hexagonal ordered W0.5Mo0.5S2 (P-6m2) (ε_biax = +1.5% in the (0001) plane) was studied in GW (G₀W₀@LDA), where its computed band gap equals 1.2 eV. Experiment gives unstrained W0.5Mo0.5S2 (alloy, P63/mmc) a band gap of 1.4 eV (photoluminescence at ambient conditions). Within GGA-PBE, tetragonal AgInV2O6 (P4/mmm) (remark: doubtful: it includes the strain energy of another functional's geometry) is found to have a formation energy of -1.6 eV atom⁻¹. Within GGA-PBE, hexagonal MgCo6Ge3Si3 (P-6m2) (ε_biax = -1.2% in the (0001) plane) is found to have a unit-cell parameter a of 4.935 Å, a c of 7.571 Å, a theoretical density of 7.073 g/cc, an average distance from each atom to its closest neighbor of 2.380 Å, a shortest Ge–neighbor distance in the first coordination shell of 2.407 Å and a first-shell Ge bond distance (max.) of 2.566 Å. orthorhombic Tm2Er7V10Ge10 (Immm) was studied in GGA-PBE, where its volume per atom equals 19 Å³/atom. Within GGA-PBE, monoclinic LiCo2O4 (P2/m) (under uniaxial strain of +1.5% in the [010] direction) (remark: doubtful) is found to have a density of states within about 0.2 eV of the Fermi energy of 0.660 states/eV per atom, a strain energy per atom of 4.859 meV/atom and a spin polarisation in the vicinity of the Fermi level of -87.05 %. tetragonal Ta3W3N4 (P4mm) (under uniaxial strain of -1% in the [110] direction) was studied in GGA-PBEsol, where its density of states within about 0.2 eV of the Fermi energy equals 0.278 states/eV per atom, its strain energy per atom equals 2.524 meV/atom and its uniaxial normal stress (compression negative) equals -6.993 GPa. HfTiNbN3 (Imm2) (+1.5% shear strain between [010] and [100]) was studied in PET-MAD-S 1.6 (machine-learned potential), where its strain energy per atom equals 0.584 meV/atom and its shear stress equals 1.122 GPa. A sheet of Ge2SbScSe5 (+2% biaxial strain in its plane) was studied in r²SCAN, where its computed smallest direct gap equals 0.802 eV. Within GGA-PBEsol, rhombohedral ordered In0.5Ga0.5Bi (R3m) is found to have a density of states within about 0.2 eV of the Fermi energy of 0.119 states/eV per atom. monoclinic yttrium niobate (P2/c) (ε_biax = +1.5% in the (010) plane) was studied in GGA-PBE, where its computed smallest direct gap equals 3.689 eV. When unstrained YNbO4 (C2/c) is measured, the band gap is 4.1 eV. antifluorite magnesium germanide was studied in revPBE+D3(BJ), where its volume per atom equals 21 Å³/atom. trigonal PbSi2 (P3m1) (lattice parameters set to SnSi2 values) was studied in PET-OMat-S (machine-learned potential), where its elastic stiffness c44 equals 25.34 GPa. Within RPBE, cubic In2Pb (Fm-3m) (lattice parameters set to Mg2Pb values) (remark: doubtful) is found to have a density of states within about 0.2 eV of the Fermi energy of 0.217 states/eV per atom. Within GGA-PBEsol, tetragonal CdSnS2 (P4/mmm) is found to have a formation energy of -0.5 eV atom⁻¹. cubic nickel (Fm-3m) (face-centered cubic starting structure) was studied in GGA-PBE, where its elastic stiffness c12 equals 156.7 GPa, its elastic stiffness c44 equals 129.5 GPa, its largest on-site spin moment equals 0.669 μ_B, its Poisson's ratio (Hill) equals 0.292, its polycrystalline longitudinal elastic wave velocity vl equals 5.999 km/s and its S-wave velocity of the polycrystalline material equals 3.250 km/s. As measured, it has a C12 of 154.9 GPa (fcc, 298 K), a C44 of 124 GPa (cubic, single crystal, 298 K, adiabatic), an ordered moment of 0.6 μB (fcc, for Ni, 0 K, neutron diffraction), a Poisson's ratio of 0.31 (fcc, 298 K), a longitudinal speed of sound of 5.63 km/s (polycrystal, 293 K) and a transverse speed of sound of 3.016 km/s (298 K, quasi-isotropic). W4Se7Te (Cm) was studied in PET-OMat-S+D3(BJ) (machine-learned potential), where its bulk modulus B equals 54 GPa. Within GGA-PBEsol, orthorhombic AuAgGa4 (Pmn21) is found to have a computed band gap of 0.0 eV. AuBe5-type LuCu5 (+2% biaxial strain parallel to (001), zero out-of-plane strain) was studied in GGA-PBEsol, where its average distance from each atom to its closest neighbor equals 2.583 Å, its shortest Cu–neighbor distance in the first coordination shell equals 2.440 Å and its first-shell Cu bond distance (max.) equals 3.024 Å. Within GGA-PBE, cubic NiCu3 (Pm-3m) is found to have a bulk modulus B of 153 GPa. Within PBE+D3(BJ), monoclinic NbPtS4 (P2/m) is found to have a theoretical density of 6.127 g/cc, an average distance from each atom to its closest neighbor of 2.422 Å, a unit-cell parameter a of 5.427 Å, a lattice parameter b of 3.493 Å, a c of 5.951 Å and a cell angle beta (conventional cell) of 90.85 degrees. monoclinic ordered ZnS0.75Te0.25 (Cm) was studied in MACE-MPA-0 (machine-learned potential) (remark: without LO-TO splitting), where its highest Γ-point phonon frequency equals 284 cm⁻¹. Within r²SCAN, Pb3ZrTi2O9 (P4/mmm) is found to have a volume per atom of 13 Å³/atom. Within PET-OMat-S (machine-learned potential), In5PAs2Sb2 (Cm) is found to have a volume per atom of 32 Å³/atom. Within GGA-PBE, MgAgAs-type TiPtGe (under uniaxial strain of +2.4% in the [001] direction) is found to have a volume per atom of 18 Å³/atom.